Computed values

Compound  Space group  Functional  Calculated band gap [eV]  expt.
Cu2HgBr4  I-42m, tetragonal  hybrid DFT (HSE06)  1.51  -
CsBa2GdSe4  Cmcm, orthorhombic  r2SCAN+rVV10  2.35  -
alpha-Cs3Sb2Cl9  P-3m1, trigonal  DFT (PBE)  2.41  optical gap 2.96 eV (powder, absorption edge)
NaLiGeO3  C2  hybrid DFT (HSE06)  5.12  -